optB88-vdW gives AgSn$_2$Sb (R3m) a density of states within about 0.2 eV of the Fermi level of 0.489 states/eV per atom and a mean Fermi velocity of 8.367 10⁵ m/s.
HSEsol gives VCo$_3$Zn$_2$ (P4/mmm) a lowest optical phonon at the zone centre (negative if imaginary) of 139.0 cm⁻¹.
DFT-HSE06 predicts that RbYS$_2$ (P6$_3$/mmc) (+1.5% biaxial strain in the (10-10) plane) has a computed band gap of 3.3 eV. When RbYS2 (R-3m) is measured, the band gap is 4.04 eV (doped, band edge in photoluminescence excitation).
rVV10 gives SrOBr (C2/m) a volume of 25 Å³/atom.
optB88-vdW predicts that ZrNbAs (I4/mmm) has a lowest optical phonon at the zone centre (negative if imaginary) of 102.5 cm⁻¹.
DFT-r2SCAN gives TlVF$_6$ (R$\bar{3}$m) a formation energy of -2.8 eV/atom.
vdW-DF-cx gives HfPdAgCd (F$\bar{4}$3m) a density of states within about 0.2 eV of the Fermi level of 0.643 states/eV per atom and a mean Fermi velocity of 4.643 10⁵ m/s.
PET-OMat-S (machine-learned potential) predicts that Ba$_2$PdCuP$_2$ (P$\bar{6}$m2) has a bulk modulus of 60 GPa.
TASK predicts that magnesium telluride (MgTe) (R3m) (at 1 GPa) has a computed smallest direct gap of 4.868 eV. In experiments on MgTe (F-43m) at ambient pressure, the band gap is 3.6 eV.
DFT-r2SCAN gives CoTe5 (P2/m) (at 1 GPa) (remark: without LO-TO splitting) a highest zone-center phonon of 213 cm-1.
SevenNet-l3i5 (machine-learned potential) predicts that MgLa2TiO6 (P21/c) has a volume of 13 Å³/atom. As measured, it has a volume of 12.10 Å³/atom (diffraction).
DFT (LDA) predicts that Pb$_4$HgS$_5$ (I4) (remark: doubtful) has a computed band gap of 0.2 eV.
DFT-HSE06 predicts that MgCd$_2$HgTe$_4$ (Pm) (at 2 GPa) has a longest distance from Hg to its first shell of neighbours of 2.809 Å and a change in volume of -4.507 %.
HSE12s predicts that CuIn$_3$P$_2$S$_2$ (P$\bar{4}$m2) has an elastic constant C33 of 88.21 GPa, an elastic constant C44 of 41.47 GPa, a Poisson's ratio (Hill average) of 0.300, a longitudinal speed of sound in a polycrystal of 4.841 km/s, a transverse speed of sound in a polycrystal of 2.586 km/s and an elastic Debye temperature of 299.8 K.
DFT-PBEsol gives GaAl$_3$AsSb$_3$ (P3m1) (+1.2% uniaxial strain along [0001]) (remark: without LO-TO splitting) a highest zone-center phonon of 342 cm-1.
PET-OMAD-S (machine-learned potential) predicts that cubic Ca$_3$PCl$_3$ has a shear modulus (Hill average) of 30.05 GPa, a Young's modulus (Hill average) of 73.48 GPa, an elastic constant C11 of 105.3 GPa, an elastic constant C12 of 13.55 GPa, an elastic constant C44 of 22.49 GPa and a Poisson's ratio (Hill average) of 0.223.